With r2SCAN, we obtain for ScTcSn4 (I4/mcm, no. 140) a cell volume per atom of 22.2 Å³ per atom. With r2SCAN, we obtain for Y3Zr5O3N4 (R3m) a cell volume per atom of 13.7 Å³ per atom. Calculations on Bi2Te2S (R-3m) with HSE06+D3 yield a cell volume per atom of 29.5 Å³ per atom. When Bi2Te2S (R-3m) is measured, the volume is 32.29 Å³/atom (diffraction). With r²SCAN+rVV10, we obtain for Ca3Rh2Bi3 (P4/mmm, no. 123) a cell volume per atom of 26.4 Å³ per atom. Calculations on Ca5Ga6O14 (Cmc21) with PBE0 yield a cell volume per atom of 13.6 Å³ per atom. With r²SCAN+rVV10, we obtain for Sc5Sb4Se (Immm) a cell volume per atom of 24.2 Å³ per atom. With r²SCAN+rVV10, we obtain for plagionite (Pb5Sb8S17) a cell volume per atom of 25.7 Å³ per atom. In the lab, Pb5Sb8S17 (C2/c) shows a volume of 25.46 Å³/atom (diffraction). Calculations on Ca5Al2Sb6 (Pbam, no. 55) with r2SCAN yield a cell volume per atom of 29.3 Å³ per atom. Calculations on xenotime-type LuPO4 with HSEsol yield a cell volume per atom of 11.3 Å³ per atom. Experiment gives it a volume of 11.44 Å³/atom (298 K, diffraction). With r2SCAN, we obtain for Sr2W2N5 (Ima2) a cell volume per atom of 14.6 Å³ per atom. Calculations on Y2Pt8B (Amm2) with r2SCAN yield a cell volume per atom of 17.1 Å³ per atom. Calculations on Fe6GaTi5O18 (P1, no. 1) with r²SCAN+U yield a cell volume per atom of 10.5 Å³ per atom. Calculations on Ba4SI3 (P2/c) with r2SCAN yield a cell volume per atom of 40.2 Å³ per atom. Calculations on MoTe2 (Pmn21) (no spin) with r2SCAN yield a cell volume per atom of 27.6 Å³ per atom. In experiments on MoTe2 (P63/mmc), the volume is 24.96 Å³/atom (diffraction). With r2SCAN, we obtain for ZrMo7 (Im-3m) a cell volume per atom of 16.2 Å³ per atom. With r²SCAN+rVV10, we obtain for BaCu (Cmcm, no. 63) a cell volume per atom of 32.5 Å³ per atom.